Computed values

Compound; Symmetry; Case; Functional; Remark; Result; experiment
Hf3VC2N2; P4mm; -; DFT-PBEsol; -; "mean density of states in a window of roughly ±0.2 eV centred on E_F 0.435 states/eV per atom; modulus of rigidity (Hill average) 180.1 GPa; Young's modulus (Voigt–Reuss–Hill average) 437.9 GPa; elastic stiffness constant C11 484.1 GPa; elastic stiffness constant C12 176.4 GPa; elastic stiffness constant C13 105.2 GPa"; -
AlGaBeSe4; I-4, tetragonal; -; DFT-r2SCAN; -; heat of formation -0.89 eV per atom; -
Al6CuGe2; P-62m, hexagonal; -; DFT-PBEsol; -; "mass per unit volume 4.185 g/cm^3; average nearest-neighbor distance 2.543 Å; lattice parameter a 6.681 Å; unit-cell parameter c 3.805 Å; mean distance d_avg of the 9 nearest atoms from the Cu site 2.528 Å"; -
NbTa2Sb; Ama2, orthorhombic; -; DFT-r2SCAN; -; mean density of states in a window of roughly ±0.2 eV centred on E_F 0.417 states/eV per atom; -
PtIrSi; F-43m, cubic; -; DFT-PBEsol; -; heat of formation -0.69 eV per atom; -
Bi2Na2O2SSe; P4mm, tetragonal; -1.5% uniaxial strain along [001]; BLYP; -; cell volume per atom 20.6 Å3/atom; -
In2PtLi; Fm-3m, cubic; -; DFT-PBEsol; -; bulk elastic modulus 99 GPa; -
TiSnO3; R-3m, rhombohedral; on the lattice of ZnTiO3; DFT-HSE06; doubtful: a control may not isolate what it is meant to, or may not be quite as described; computed energy band gap 1.10 eV; unstrained TiSnO3 (R-3): band gap 1.82 eV (powder, diffuse reflectance)
InAl4N2As3; R3m; on the lattice of InGa4N2As3; vdW-DF-cx; -; mean density of states in a window of roughly ±0.2 eV centred on E_F 0.073 states/eV per atom; -
K2Ca2IBr5; Amm2; -; DFT-PBEsol; -; heat of formation -2.02 eV per atom; -
AlCdPSe; R3m, rhombohedral; -; DFT-r2SCAN; -; cell volume per atom 23.9 Å3/atom; -
BaAg2HfSe4; I222; -; DFT-r2SCAN; -; m_e* 0.63 m₀; -